Calculated properties

1. rutile TiO2 [P42/mnm]: DFT-PBEsol directionally averaged hole effective mass (harmonic mean) 2.912 m_e [experiment: TiO2 (anatase, I41/amd): hole mass 0.8 m_e]
2. AlBP₂ [P-4m2], Si(P), 1 out of 16: PW91 ΔE_sub 1.57 eV
3. In₂GaAlAs₄ (010) surface [Cm], t_film = 8.3 Å: HSE06@PBE calculated lowest direct band-gap energy E_dir 1.775 eV
4. MgCd₂S₃ [Cm]: DFT-r2SCAN calculated VBM–CBM gap 2.24 eV
5. orthorhombic germanium monosulfide [Pnma], two-dimensional crystal, 1L: DFT (LDA) ionization potential 5.23 eV [experiment: GeS (orthorhombic (GeS-type, Pnma)): ionisation energy 5.7 eV (photoemission)]
6. Ge2Sb2Te5 [Cm], (010) surface, 12.0 Å film: DFT-PBEsol surface formation energy 0.18 J/m2
7. LaY₅Nb₂O₁₄ [C2/m]: DFT-PBEsol (remark: doubtful: it includes the strain energy of another functional's geometry) ΔHf -3.43 eV/atom
8. hcp Ni [P63/mmc], (11-20) surface, 7.5 Å film: DFT-PBE (remark: doubtful) average DOS within approximately ±0.2 eV of the Fermi level 1.689 states/eV per atom
9. β-Ga2Se3 [Cc], neutral Se vacancy (site 1 of 3), 30-atom cell: DFT (LDA) calculated widest band gap in the vicinity of the Fermi level 1.127 eV, calculated energy separation between the highest filled and lowest empty states 1.127 eV [experiment: undoped Ga2Se3 (β, Cc): band gap 1.98 eV (300 K, electrical)]
10. MgHgS₂ [R3m]: DFT (LDA) lattice parameter a 4.062 Å, unit-cell edge length c 19.58 Å
11. RuPdZnPb [P4mm]: DFT-PBEsol bulk modulus K 151 GPa
12. 4H-silver: DFT (LDA) average DOS within approximately ±0.2 eV of the Fermi level 0.274 states/eV per atom, mean Fermi velocity ⟨vF⟩ 13.51 10⁵ m/s